First-principles data

PBE run on monoclinic TaNbSe₃ (P2₁/m), P = 4 GPa finished: volume = 19.5 Å³/atom
GW (G0W0 from LDA) run on 2H-MoTe2 (P63/mmc), +2% uniaxial strain along [11-20] finished: computed smallest direct gap = 1.189 eV; vs observed: MoTe2 (P63/mmc): smallest direct gap 1.06 eV (roughly, as the A exciton's energy, at an unstated temperature, by spectroscopic ellipsometry, on exfoliated multilayer flakes)
PBE run on NbWMoS₆, two-dimensional crystal finished: energy of formation = -0.91 eV/atom
PBE+U run on hexagonal Ba₂Eu₃Si₇ (P6̄2m) finished: volume = 25.9 Å³/atom
HSE06@PBE run on monoclinic ordered Ge₀.₂₅Si₀.₇₅ (C2/m) finished: computed smallest direct gap = 1.446 eV
rigid-ion Morse (force field) run on ZrGeO4 (I41/a), +2.4% biaxial strain in the (110) plane finished: volume = 10.9 Å³/atom; vs observed: unstrained ZrGeO4 (I41/a): volume 10.41 Å³/atom (diffraction)
PBE run on orthorhombic InGaAlSb₃ (Imm2), (100) biaxial strain, ε = -1% finished: energy relative to the unstrained cell = 1.852 meV/atom, mean in-plane stress, positive in tension = -0.905 GPa
PBE run on cubic Ba₂ZrTiO₆ (Fm3̄m), P = 5 GPa (remark: doubtful) finished: hole mass (harmonic mean over directions) = 1.223 m_e
r2SCAN+D4 run on wurtzite InSb (P63mc) finished: volume = 34.8 Å³/atom; vs observed: InSb (F-43m): volume 33.98 Å³/atom (diffraction)
SevenNet-l3i5 (machine-learned potential) run on tetragonal LaIrGe (I4₁md) finished: bulk modulus = 104 GPa
PBE+D3(BJ) run on trigonal WTiS₂Se₂ (P3m1) finished: volume = 19.1 Å³/atom
PET-OMAD-S (machine-learned potential) run on Zr4Al2CN (P-3m1), +1.2% biaxial strain in the (0001) plane finished: energy relative to the unstrained cell = 3.712 meV/atom, mean in-plane stress, positive in tension = 2.985 GPa
LDA run on cubic SnC₇ (P4̄3m) finished: energy of formation = 1.30 eV/atom
HSE06@PBE run on clinopyroxene MgGeO3 (C2/c), +3.6% uniaxial strain along [001], other dimensions held finished: computed smallest direct gap = 4.425 eV; vs observed: unstrained MgGeO3 (Pbca): optical gap 5.68 eV (polycrystal, 295 K, diffuse reflectance)
SevenNet-l3i5 (machine-learned potential) run on tetragonal FePtNi₆ (P4/mmm), (110) biaxial strain, ε = -1% finished: energy relative to the unstrained cell = 2.606 meV/atom, mean in-plane stress, positive in tension = -3.662 GPa
LDA run on rhombohedral TaWC₂ (R3̄m), sheared by +1.12% between the [112̄0] and [0001] axes finished: density of states within about 0.2 eV of the Fermi level = 0.373 states/eV per atom, mean Fermi velocity = 7.506 10⁵ m/s, energy relative to the unstrained cell = 1.136 meV/atom, shear stress = 3.164 GPa